DFT results

DFT-PBE predicts that TiBN [Cmcm, No. 63] has an enthalpy of formation of -1.07 eV atom⁻¹. HSE06, on r2SCAN's cells gives Cs2TlInF6 [Fm-3m, No. 225] a pressure coefficient of the HSE06 band gap of -94.7 meV per GPa and a band-gap deformation potential ∂Eg/∂ln V calculated with HSE06 of 3.59 eV. As measured, NaAlH4 (I41/a) has a volume of 11.92 Å³/atom (diffraction). DFT-PBE gives sodium alanate [I41/a, No. 88] a V/N of 11.6 A^3/atom. DFT-r2SCAN predicts that a (110) slab of full-Heusler YPd2Sb has a surface energy γ of 0.95 J/m^2. DFT-PBE predicts that GdTiVB6 [Pmma, No. 51] has a V/N of 9.6 A^3/atom. DFT-r2SCAN predicts that Na2RuSbO6 [C2/m] has a calculated energy gap of 0.42 eV. r2SCAN+rVV10 predicts that Hf2Ta7C8O2 [R-3m, No. 166] has a net magnetic moment μ of 0.00 μB per atom. a test of r2SCAN's magnetic order (no splitting calculated) predicts that MgFeO(AsO4) [C2/c] has a HSE06 mean altermagnetic band splitting of 0.000 eV.